First-principles data

Experimentally, VTe2 (C2/m) has a volume of 24.47 Å³/atom (diffraction). At the rVV10 level, VTe2 [R3m] shows a volume of 26.5 Å³/atom.
At the PET-OMAD-S (machine-learned potential) level, rhombohedral La2Ge2Se [R-3m] (under 6 GPa pressure) shows a volume of 23.3 Å³/atom.
At the AM05 level, Mn2SnS4 [Cmmm] shows a largest spin moment on one atom of 4.180 μB.
At the hybrid DFT (HSE06) level, tetragonal Sn2IrRhBa [I-4m2] shows a density of states within about 0.2 eV of the Fermi level of 0.259 states/eV per atom.
In the lab, unstrained Pt3Cr (Pm-3m) shows a volume of 14.52 Å³/atom (diffraction). According to hybrid DFT (HSE06), L12 Pt3Cr ((001) plane strained biaxially by -1.5%) has a volume of 14.7 Å³/atom.
According to WC, ilmenite-type ZnGeO3 [R-3] ((11-20) plane strained biaxially by -1.5%) has a computed band gap of 2.50 eV.
At the EV93 level, RbCa2O6At [R-3] (on the lattice of RbSr2O6At) shows a mean electronic relative permittivity of 3.376 and a long-wavelength refractive index (mean over directions) of 1.837.
At the hybrid DFT (HSE06) level, monoclinic ordered Ga1.5Al0.5NP [Cm] (+0.75% axial strain in the [010] direction) shows a computed smallest direct gap of 0.949 eV, an energy relative to the unstrained cell of 0.549 meV/atom and a uniaxial stress, positive in tension of 1.513 GPa.
According to DFT (r2SCAN), two-layer pseudowollastonite (CaSiO3) [C2/c] ((001) plane strained biaxially by +1%) has an energy relative to the unstrained cell of 0.963 meV/atom and a mean in-plane stress, positive in tension of 1.159 GPa.
According to DFT (r2SCAN), monoclinic Y2O3 (+2.25% axial strain in the [100] direction) has an energy relative to the unstrained cell of 2.905 meV/atom and a uniaxial stress, positive in tension of 3.030 GPa.
At the rev-vdW-DF2 level, CdGeN2 [I-4m2] (remark: without LO-TO splitting) shows a highest zone-center phonon of 870 cm-1.
According to PET-OMAD-S (machine-learned potential), NbIr3 [Pm-3m] has a bulk modulus of 304 GPa.
At the OFR2 level, hexagonal Sc2PBi [P63/mmc] ((11-20) plane strained biaxially by +1.5%) shows a density of states within about 0.2 eV of the Fermi level of 0.512 states/eV per atom, an energy relative to the unstrained cell of 3.542 meV/atom and a mean in-plane stress, positive in tension of 1.543 GPa.
According to r2SCAN+SOC, tetragonal Pt10RhIr [I4/mmm] (under 4.5 GPa pressure) has a volume of 14.8 Å³/atom.
According to rev-vdW-DF2, trigonal PtSnZrS6 [P3m1] (shear strain of +2.25% between the [1-100] and [0001] directions) has an energy relative to the unstrained cell of 0.427 meV/atom and a shear stress of 0.273 GPa.
According to r2SCAN+rVV10, trigonal V2TiS4Se2 [P-3m1] has a lowest optical phonon at the zone centre (negative if imaginary) of 26.96 cm⁻¹.